Calculated properties

formula; symmetry; case; theory; remark; result; experiment
Na3Zn4InF12; Pmc21; -; HSE06; -; calculated bandgap 3.44 eV; -
MgIn4ON4; Pmn21; -; the study of doping limits (r²SCAN+rVV10, against HSE06's band edges); -; "Fermi-level limit for hole doping, measured upward from the top of the valence band 0.42 eV; n-type Fermi-level pinning position below the conduction band edge -2.02 eV"; -
TaMnAl; Cmcm; -; r2SCAN; -; "transport spin polarization (negative if minority spins dominate) 0.00 %; min. plasma freq. over all directions 1.49 eV; intraband plasma frequency maximised over crystal directions 2.01 eV; ρ0λ 28.4 10⁻¹⁶ Ω m²; product of bulk resistivity and mean free path along the most favourable axis 23.5 10⁻¹⁶ Ω m²; ρ × λ (worst-case axis) 41.1 10⁻¹⁶ Ω m²"; -
FeGaAlSe4; P222; -; HSE06; -; "calculated smallest direct band-gap energy Eg,dir 2.43 eV; bandgap calculated with spin–orbit coupling (SOC) 2.41 eV"; -
LiCu2TaTe4; P-42m; neutral V(Te), Te-rich; r²SCAN+rVV10; -; formation energy E_f 3.45 eV; -
Pb2Y2O7; Fd-3m; -; r2SCAN; -; "shear modulus 79 GPa; elastic modulus (E) 202 GPa"; -
FePtB; Cmcm; (010) surface, slab: large; r2SCAN; -; E_ads(F) from r2SCAN -0.07 eV; -
Pt4CuAl; P21/m; -; r2SCAN; -; "surface energy of the most stable facet and termination 1.23 J m-2; work function Φ for the most stable facet and termination 5.52 eV"; -
CaTaN2; R-3m; (10-14) surface; r2SCAN; -; surface energy σ 0.98 J m-2; -
(110) BeSb2O6 surface; P42/mnm; -; r2SCAN; -; surface energy σ 1.14 J m-2; -
Zr10Ga4Sn3; P31m; -; r2SCAN; -; "crystallographic density Dx 7.12 g/cc; E_hull (compound itself excluded from the hull) 63 meV/atom; atomisation energy per atom 5.19 eV per atom; total DOS at the Fermi energy 1.01 per eV per atom"; -
B3AsP2; Cc; -; HSE06+D3; -; atomic volume 11.9 Å3/atom; -
GaTiTe; P4/nmm; -; r2SCAN; -; atomic volume 19.6 Å3/atom; -
Bi6IrO12; R-3; -; HSE06; -; calculated bandgap 1.48 eV; -
(11-26) HgTiO3 surface; R-3c; slab: large; the study of adsorption in HSE06 (starting from r²SCAN's structures); -; OH adsorption energy (HSE06) 1.92 eV; -
(10-10) Mg2IrCu3 surface; P63/mmc; -; RPBE; -; C adsorption energy (RPBE) 3.03 eV; -
FeAlV2O8; C2/m; -; r²SCAN+U; -; total magnetic moment per atom 0.00 μB/atom; -
WZ GaAs; -; H(i); r²SCAN, against HSE06's band edges; -; "EC − ED 0.68 eV; acceptor ionization energy 0.66 eV; ionization energy of the deepest defect level, measured from the nearer band edge 0.66 eV; formation energy of H_i⁺ at the VBM relative to H2 gas 1.60 eV"; -
Rb2Ce2Ti3O10; Cmce; -; HSE06; the magnetic order is undecided; total magnetic moment per atom 0.00 μB/atom; -
(S12)(CO2); R-3m; P(S); the study of a defect (r²SCAN+rVV10, against HSE06's band edges); -; defect formation energy at mid-gap under the most favorable growth conditions 3.21 eV; -
GeAs; C2/m; -; r2SCAN; -; calculated bandgap 1.39 eV; GeAs (monoclinic layered, C2/m): band gap = 0.8 eV (single crystal, 77 K, scanning tunnelling spectroscopy)
W3B2S9; P-62m; -; HSE06+D3; -; atomic volume 16.9 Å3/atom; -
UO2(SO4); C2/m; -; r²SCAN+rVV10; with spin-orbit coupling; E_hull (compound itself excluded from the hull) 45 meV/atom; -
Ba3NiO4; R-3; -; r²SCAN+U; -; "shear modulus 34 GPa; elastic modulus (E) 90 GPa"; -
Li3(CO3)(OH); P21/c; -; HSE06+D3; -; total magnetic moment per atom 0.00 μB/atom; -
Na4LiInO4; Pmmn; -; G0W0 with spin-orbit coupling; -; calculated bandgap 4.34 eV; -
K2Ba3Hf2O5ClF5; P4mm; -; r²SCAN+rVV10; -; total magnetic moment per atom 0.00 μB/atom; -
Ag6Al10B; R3m; -; r2SCAN; -; ΔHf 0.04 eV per atom; -
(010) Mn2Co2NiGeSb surface; Pmn21; slab: large; r2SCAN; -; E_ads(O) from r2SCAN -0.67 eV; -
Nb5Si2N8; P-6m2; -; r2SCAN; the magnetic order is undecided; total magnetic moment per atom 0.05 μB/atom; -
Pr6Pt4Sn3; I4/mcm; -; r2SCAN; 4f moments left out; total magnetic moment per atom 0.00 μB/atom; -
Ho3Sc2Ga3O12; Ia-3d; -; r2SCAN; -; atomic volume 12.0 Å3/atom; -